Computed values

Within PBE, Ga2CS (R3m, No. 160) (remark: without LO-TO splitting) is found to have a highest Γ-point phonon frequency of 618 cm-1.

Within PBE, PbZrO3 (Amm2, No. 38) is found to have a cell volume per atom of 15 Å^3/atom. Experimentally, it has a volume of 14.36 Å³/atom (diffraction).

A two-dimensional crystal of CrI3 was studied in revPBE, where its electron affinity (EA) equals 4.4 eV.

Within PBEsol, LuReNiAl (F-43m, No. 216) is found to have a ΔEf of 0.0 eV per atom.

A neutral Mg monovacancy (V(Mg)) (site 2 of 3) in LiMg7 (P-6m2, No. 187) (under +0.5% of biaxial strain in the (0001) plane, 48-atom cell) was studied in LDA, where its DOS within ~0.4 eV of EF equals 0.408 states/eV per atom.

the C14 HfAl2 (10-10) surface (13.5 Å film) was studied in LDA (remark: doubtful: it includes the strain energy of another functional's geometry), where its specific surface energy equals 1.9 J/m2.

Within MACE-MPA-0 (machine-learned potential), Nb3Mo3Al2 (Pmm2, No. 25) is found to have a ΔEf of -0.2 eV per atom.

Within rev-vdW-DF2, ZrSnS4 (C2/m) is found to have a cell volume per atom of 23 Å^3/atom.

Within revPBE, In2PAs (P3m1) is found to have a theoretical lowest direct bandgap of 0.273 eV.

A substitutional C impurity at the N site (C(N)) (next to 3 Al and 1 In) in InAl2N2P (P3m1, No. 156) (12.5% C) was studied in LDA, where its DOS within ~0.4 eV of EF equals 0.090 states/eV per atom.

A neutral Ga-on-P antisite (next to 2 Al and 2 Ga) in GaAl5P3Sb3 (P1) (24-atom cell, from the pure elements) was studied in PET-MAD-S 1.6 (machine-learned potential), where its energy of formation equals 2.1 eV.

the Zr2CN (10-10) surface (R-3m, No. 166) (4.7 Å film) was studied in PBEsol, where its nearest-neighbor distance averaged over all atoms equals 2.111 Å, its film thickness measured between the outermost atomic centers equals 4.704 Å and its smallest interatomic separation equals 2.013 Å.